## IrNaTe2 in P63/mmc
r2SCAN results
remark: doubtful
electron effective mass m*: 0.25 m_0

## SrRh2B2N in I4/mmm
PBEsol results
ΔHf: -0.82 eV/atom

## WMo4 in R-3m
WC results
near-Fermi-level density of states (DOS, window half-width ≈ 0.2 eV): 0.575 states/eV per atom

## marcasite-type FeSe2 in Pnnm, at 8 GPa
r2SCAN results
bulk modulus K: 163 GPa
measured: FeSe2 (marcasite-type orthorhombic, Pnnm) at ambient pressure: bulk modulus 121.6 GPa (single crystal, 300 K, single-crystal X-ray microdiffraction in diamond anvil cell)

## beta-Be3N2
HSE06 results
unit-cell parameter a: 2.828 Å
lattice parameter c: 9.698 Å
density: 2.721 g/cc
mean nearest-neighbour distance: 1.680 Å
shortest Be–neighbor distance in the first coordination shell: 1.633 Å
longest Be–neighbour distance in the first coordination sphere: 1.800 Å
measured: a = 2.841, c = 9.693 Å (hexagonal high-temperature form), density 2.71 g/cm³ (β, hexagonal, theoretical (X-ray) density)

## Al2S2Te in I41md, in the unit cell of Ga2S2Te
r2SCAN results
remark: doubtful: two programs disagree under PBEsol
mean nearest-neighbour distance: 2.339 Å

## MoTiSi2 in Pmn21
LDA results
calculated energy band gap: 0.00 eV

## Nb5Zn in P-62m
r2SCAN results
near-Fermi-level density of states (DOS, window half-width ≈ 0.2 eV): 1.243 states/eV per atom